Simulation summary

[LDA] Sc2SbSe (Pmmn): mean density of states in a window of roughly ±0.2 eV centred on E_F = 0.503 states/eV per atom
[r²SCAN+rVV10] Mg2Ga (C2/m): mean density of states in a window of roughly ±0.2 eV centred on E_F = 0.321 states/eV per atom
[PBEsol] AlGa (Amm2): mean density of states in a window of roughly ±0.2 eV centred on E_F = 0.368 states/eV per atom
[PBEsol] TiFe2In (P4/mmm): mean density of states in a window of roughly ±0.2 eV centred on E_F = 0.934 states/eV per atom, average electron speed at the Fermi level = 1.748 10⁵ m/s, near-E_F spin polarization = -75.99 %, shear modulus (VRH average) = 89.21 GPa, Young's modulus (Voigt–Reuss–Hill average) = 229.1 GPa, second-order elastic constant C11 = 301.4 GPa
[WC] Sc2TeN (P4/mmm): mean density of states in a window of roughly ±0.2 eV centred on E_F = 0.376 states/eV per atom, average electron speed at the Fermi level = 5.883 10⁵ m/s
[rSCAN] HfFeAl5 (P4/mmm), -3.6% biaxial strain in the (110) plane, other dimensions held (remark: doubtful: the average over energy may be far from the value at the Fermi level itself, and can even change the other way): mean density of states in a window of roughly ±0.2 eV centred on E_F = 0.345 states/eV per atom
[HSE06] TiW5Al2 (P-4m2): mean density of states in a window of roughly ±0.2 eV centred on E_F = 0.327 states/eV per atom, shear modulus (VRH average) = 129.6 GPa, Young's modulus (Voigt–Reuss–Hill average) = 330.6 GPa, second-order elastic constant C11 = 492.5 GPa, second-order elastic constant C12 = 118.8 GPa, second-order elastic constant C13 = 128.9 GPa
[r2SCAN] TiAu4 (I4/m), uniaxial strain ∥ [110]: +1.5%: mean density of states in a window of roughly ±0.2 eV centred on E_F = 0.624 states/eV per atom, energy difference ΔE with respect to the unstrained lattice = 0.922 meV/atom, applied uniaxial stress (σ > 0 for tension) = 1.181 GPa
[N12] Mn2MoN (R-3m) (remark: not the ground state): mean density of states in a window of roughly ±0.2 eV centred on E_F = 0.972 states/eV per atom, average electron speed at the Fermi level = 2.937 10⁵ m/s, near-E_F spin polarization = -0.95 %, maximum spin magnetic moment on a single atom = 1.415 μB, energy difference ΔE with respect to the P-6m2 phase = 62.75 meV/atom
[PBEsol+SOC] CoNi2Si2 (I4/mmm), constrained to the WNi2Si2 lattice: mean density of states in a window of roughly ±0.2 eV centred on E_F = 0.752 states/eV per atom, maximum spin magnetic moment on a single atom = 0.837 μB, maximum on-site orbital magnetic moment (absolute value) = 0.053 μB
[vdW-DF] ZrVS3Se (Pm), +1.5% uniaxial strain along [010]: mean density of states in a window of roughly ±0.2 eV centred on E_F = 0.566 states/eV per atom, near-E_F spin polarization = 90.81 %, maximum spin magnetic moment on a single atom = 1.188 μB
[WC] La4Co2Cu (R-3m): mean density of states in a window of roughly ±0.2 eV centred on E_F = 0.850 states/eV per atom
[r2SCAN] V3Mo3Si2 (R32), applied [1-100]–[0001] shear of +5.4%: mean density of states in a window of roughly ±0.2 eV centred on E_F = 0.385 states/eV per atom, energy difference ΔE with respect to the unstrained lattice = 17.97 meV/atom, stress in shear = 7.882 GPa
[PBEsol] Pd2GeSi (P21) (remark: doubtful: it relaxed to a cell whose proportions differ from the given one's by over 8%): mean density of states in a window of roughly ±0.2 eV centred on E_F = 0.301 states/eV per atom
[r2SCAN] Sc3S2 (R-3m): mean density of states in a window of roughly ±0.2 eV centred on E_F = 0.848 states/eV per atom
[HSE06] AuAlOSe (P4/nmm): mean density of states in a window of roughly ±0.2 eV centred on E_F = 0.094 states/eV per atom
[PBEsol] PtAgCuAl (Pmmm), +1.6% biaxial strain in the (001) plane: mean density of states in a window of roughly ±0.2 eV centred on E_F = 0.386 states/eV per atom, average electron speed at the Fermi level = 6.787 10⁵ m/s, energy difference ΔE with respect to the unstrained lattice = 4.723 meV/atom, mean in-plane normal stress in the tension-positive convention = 3.194 GPa
[r2SCAN] Cd4PbTe5 (R-3m), external pressure of 3 GPa (remark: doubtful): mean density of states in a window of roughly ±0.2 eV centred on E_F = 0.209 states/eV per atom
[r2SCAN] MoPtGa (Cmmm), uniaxial strain ∥ [100]: -1%: mean density of states in a window of roughly ±0.2 eV centred on E_F = 0.508 states/eV per atom, energy difference ΔE with respect to the unstrained lattice = 0.226 meV/atom, applied uniaxial stress (σ > 0 for tension) = -0.514 GPa
[r2SCAN] TaCo2Al (Fm-3m), -1% biaxial strain in the (110) plane: mean density of states in a window of roughly ±0.2 eV centred on E_F = 0.200 states/eV per atom, average electron speed at the Fermi level = 4.876 10⁵ m/s, near-E_F spin polarization = 100 %, maximum spin magnetic moment on a single atom = 1.145 μB [experiment: unstrained TaCo2Al (Fm-3m): ordered moment = 0.75 μB (for Co)]
[PBEsol] LiRuSe3 (R-3): mean density of states in a window of roughly ±0.2 eV centred on E_F = 0.725 states/eV per atom
[rMGGAC] AuSbSe (C2/m): mean density of states in a window of roughly ±0.2 eV centred on E_F = 0.187 states/eV per atom
[rev-vdW-DF2] Ti2GeN (R-3m): mean density of states in a window of roughly ±0.2 eV centred on E_F = 0.646 states/eV per atom, average electron speed at the Fermi level = 3.912 10⁵ m/s
[LDA] O (I4/mmm), external pressure of 4 GPa: mean density of states in a window of roughly ±0.2 eV centred on E_F = 0.327 states/eV per atom, average electron speed at the Fermi level = 6.427 10⁵ m/s